First-principles data

Within PBEsol, CaSn (Cmcm) is found to have a bulk resistivity at room temperature of 40 μΩ-cm.
ZnPt (P-6m2) was studied in PBEsol, where its bulk resistivity at room temperature equals 6 μΩ-cm.
Experiment gives unstrained NiB (Cmcm) a resistivity of 50 μΩ cm (298 K). Within PBEsol, NiB (Cmcm) (-3.6% biaxial strain in the (100) plane, other dimensions held) is found to have a bulk resistivity at room temperature of 8 μΩ-cm.
As measured, Lu (P63/mmc) has a resistivity of 58.2 μΩ cm (polycrystal, 295 K, handbook value). Lu (P63/mmc) was studied in r²SCAN, where its bulk resistivity at room temperature equals 52 μΩ-cm.
As measured, unstrained Ag (Fm-3m) has a resistivity of 1.59 μΩ cm (DC). Within PBEsol, hcp Ag (P63/mmc) (+2% uniaxial strain along [1-100]) is found to have a bulk resistivity at room temperature of 2 μΩ-cm.
Within PBEsol, AlAgTi₂ (P3m1) is found to have a bulk resistivity at room temperature of 85 μΩ-cm.
Ni₂CaP₂ (I4/mmm) was studied in PBEsol, where its bulk resistivity at room temperature equals 12 μΩ-cm.
Within PBEsol, TiAg (P-3m1) is found to have a bulk resistivity at room temperature of 82 μΩ-cm.